compound, space group, case, method, remark, result, experiment
KGeO6I, "P312, #149", "+2.4% uniaxial strain along [1-100], other dimensions held", r2SCAN+D3(BJ), without LO-TO splitting, highest Γ-point phonon frequency 714 cm⁻¹, -
wurtzite ZnO, "P63mc, #186", -1.5% biaxial strain in the (10-10) plane, GGA-PBEsol, -, total energy per atom referenced to zero strain 3.006 meV/atom; average of the two in-plane principal stresses (tension taken as positive) -2.701 GPa, -
CdHg2SeTe2, "I-4m2, #119", -, GGA-PBEsol, -, G_Hill 13.55 GPa; E_Hill 36.89 GPa; C11 68.47 GPa; C12 26.85 GPa; C13 38.82 GPa; C33 53.22 GPa, -
TiRhSn, "P63/mmc, #194", -, HSE06 hybrid DFT, -, volume 16.5 A^3/atom, -
Ga2O3, "R-3, #148", at 9 GPa, r2SCAN+D3(BJ), -, volume 9.7 A^3/atom, "Ga2O3 (C2/m) at ambient pressure: volume = 10.44 Å³/atom (273 K, diffraction)"
TlSe-type In0.5Ga0.5Te, -, -, vdW-DF-cx, -, volume 28.8 A^3/atom, -
MnMoCo2, "P4/mmm, #123", -, r2SCAN meta-GGA, doubtful, magnetization M 0.04 μB/atom, -
ordered Ba0.75Sr0.25O, "Cmmm, #65", -, HSE06 hybrid DFT, -, calculated minimum direct energy gap 3.417 eV, -